Zr5CuGe3 (P63/mcm) by r²SCAN -> atomic volume 19 Å^3/atom
CsSc2F7 (No. 65) by r²SCAN -> atomic volume 15 Å^3/atom
Y5Zr (No. 65) by r²SCAN -> atomic volume 31 Å^3/atom
Y4IrGa12 (Im-3m) by r²SCAN -> atomic volume 18 Å^3/atom
Rb3ZnF7 (No. 127) by r²SCAN -> atomic volume 17 Å^3/atom
HfTiW (No. 74) by r²SCAN -> atomic volume 18 Å^3/atom
LaAs5 (No. 11) by r²SCAN -> atomic volume 25 Å^3/atom
RbAgScBr6 (No. 149) by r2SCAN+rVV10 -> atomic volume 34 Å^3/atom
C18H20CuN2O4 (P-1) by r2SCAN+rVV10 -> atomic volume 9 Å^3/atom; vs lab value: volume 9.09 Å³/atom (150 K, diffraction)
Y5SeS5 (No. 12) by r²SCAN -> atomic volume 23 Å^3/atom
Sr4Sb6O19 (No. 197) by r²SCAN -> atomic volume 14 Å^3/atom
C5H4Cl2Cu3N3 (No. 11) by r2SCAN+rVV10 -> atomic volume 12 Å^3/atom; vs lab value: volume 12.80 Å³/atom (293 K, diffraction)